Calculated properties

We ran HSE06 on orthorhombic AgAlSeS (Pna2₁, #33) and found that its computed least direct gap is 2.87 eV and its computed band gap with spin-orbit coupling is 2.85 eV.
When a tetragonal Li₆Cd₂ZnSi₃Se₁₂(1 1 6) slab (I4̄, #82) is calculated with r2SCAN+rVV10 (remark: about 0.4 eV less on a face of like energy), the semilocal electron affinity is 3.70 eV and the semilocal ionisation energy is 6.74 eV.
We ran HSE06 on tetragonal Be₄PoTe₃ (I4̄2m, #121) and found that its computed least direct gap is 2.51 eV and its computed band gap with spin-orbit coupling is 1.84 eV.
When a trigonal InCrTeO₆(0001) slab (P3̄1c, #163) is calculated with r2SCAN+U (remark: with the H2O split), the adsorption energy of H2O on a metal or metalloid ion is -1.93 eV and the adsorption energy of H2O on a metal or metalloid ion less that of NH3 is -0.21 eV.
When tetragonal Sr₂₉La₂O₃₂ (I4/mmm, #139) (elements: metals) is calculated with r2SCAN, the energy of the cheapest swap of two unlike atoms is 0.14 eV.
When tetragonal Mg₂SnSe₄ (P4₁22, #91) is calculated with HSE06, the computed least direct gap is 1.71 eV.
When 2Ha-tantalum(IV) selenide is calculated with r2SCAN, the volume is 23.4 Å³/atom. Measurements on TaSe2 (P63/mmc) find a volume of 21.58 Å³/atom (diffraction).
We ran r2SCAN on Sr2SmSbO6 (P21/c) and found that its energy of formation is -2.89 eV/atom.
When trigonal SrTh₂SnBiSb (P3m1, #156) is calculated with r2SCAN+rVV10, the volume is 34.7 Å³/atom.
We ran r2SCAN+rVV10 on the (21-31) surface of HgBe3I6 (R-3) and found that its surface energy is 0.22 J/m2.
When an orthorhombic RbKLa₂S₄(1 1 0) slab (Pnma, #62) is calculated with r2SCAN+rVV10, the surface energy is 0.66 J/m2.
When orthorhombic Bi₂BeV₂O₉ (Cmc2₁, #36) is calculated with r2SCAN+rVV10, the density is 6.60 g/cm³, the energy above competing phases is 155 meV/atom and the cohesive energy is 5.32 eV/atom.
When cubic SnSiI₈ (P2₁3, #198) (ion: I, by: vacancy, charge: -1, directions: 1) is calculated with a learned potential (on structures that it relaxed and DFT didn't), the migration barrier for I⁻ by vacancies along the easiest path, by a learned potential is 0.54 eV.
When Ni7Pt2B8 (C2/m) is calculated with r2SCAN, the computed band gap is 0.00 eV.
When a neutral Te vacancy in Ca3MgCdSb2Te2 (R3m) is calculated with r2SCAN+rVV10, the change of the net moment by a vacancy is 0.00 μB.
When monoclinic Bi₂CrSiO₈ (P2₁/m, #11) is calculated with r2SCAN, the volume is 14.5 Å³/atom.
When TiWO2(PO4)2 (Pmn21) is calculated with r2SCAN+U, the volume is 13.9 Å³/atom.
When a monoclinic LiMgZrTaN₄(0 0 1) slab (C2, #5) is calculated with r2SCAN, the surface energy is 1.42 J/m2.
We ran HSE06 on monoclinic RbIn₃Mo₁₂Te₅S₇ (Pm, #6) and found that its computed band gap is 0.07 eV.
We ran r2SCAN+rVV10 on orthorhombic Al₈O₇Cl₈ (Pmm2, #25) and found that its depth of the self-trapped hole's level is 2.64 eV and its hole self-trapping energy is 1.24 eV.
When monoclinic CsAgHfS₃ (P2₁/m, #11) is calculated with HSE06, the computed band gap is 1.90 eV.
We ran HSE06 on rhombohedral LiV₆O₇ (R3̄, #148) and found that its computed least direct gap is 1.31 eV, its density is 5.25 g/cm³ and its energy above competing phases is 14 meV/atom.
We ran r2SCAN+rVV10 on orthorhombic Cs₂LiCuTe₂ (Ibam, #72) and found that its energy of formation is -0.94 eV/atom.
When an orthorhombic Ni₃Ru₂Al₆(0 0 1) slab (Immm, #71) (NM calculation) is calculated with LDA, the surface energy is 2.19 J/m2.
We ran r2SCAN on rhombohedral AlB₃C₃ (R3̄c, #167) and found that its energy of formation is -0.03 eV/atom.
We ran r2SCANh on triclinic La₈Ta₆WSiO₃₂ (P1, #1) and found that its volume is 13.4 Å³/atom.
We ran HSE06 on rhombohedral Be₅Se₃F₁₀ (R3̄, #148) and found that its energy of formation is -2.82 eV/atom.
We ran r2SCAN on CrSi (P4/nmm) and found that its bulk modulus is 229 GPa.
When Bi4TeSe5 (R-3m) is calculated with r2SCAN+rVV10, the density is 7.48 g/cm³ and the cohesive energy is 3.01 eV/atom.
We ran HSE06 on orthorhombic InGa₃Sb₄ (Pmn2₁, #31) and found that its net moment is 0.00 μB/atom.
When triclinic MnHfVO₈ (P1̄, #2) is calculated with r2SCAN+rVV10, the density is 3.91 g/cm³ and the cohesive energy is 5.72 eV/atom.
When Sr3PbO4 (Fmm2) is calculated with an optimally tuned hybrid (PBE-based, with a spin-orbit correction), the computed excess of the least direct gap over the band gap, by the optimally tuned hybrid is 0.03 eV.